First-principles data

Compound, Symmetry, Method, Atomic volume [Å³/atom], lab value
CuPdO2, P42/mmc, r²SCAN+U, 11.7, -
Li₂La₂Se₃ (lithium lanthanum selenide), R-3m, r²SCAN+rVV10, 23.8, -
MoGe₂ (molybdenum germanide), P6₂22, r²SCAN, 15.0, MoGe2 (Pnma): volume 15.65 Å³/atom (diffraction)
Ho₅In₃Al intermetallic, P6₃/mcm, GGA-PBEsol, 25.4, -
wurtzite HgS, P6₃mc, r²SCAN+rVV10, 25.6, HgS (F-43m): volume 25.05 Å³/atom (diffraction)
Rb₄Hf₂(O₂)F₁₀, Immm, r²SCAN+rVV10, 18.9, -
BiGeTe₃, Cmc2₁, r²SCAN+rVV10, 34.2, -
TaAs₄O₈F, P4mm, HSE, 18.3, -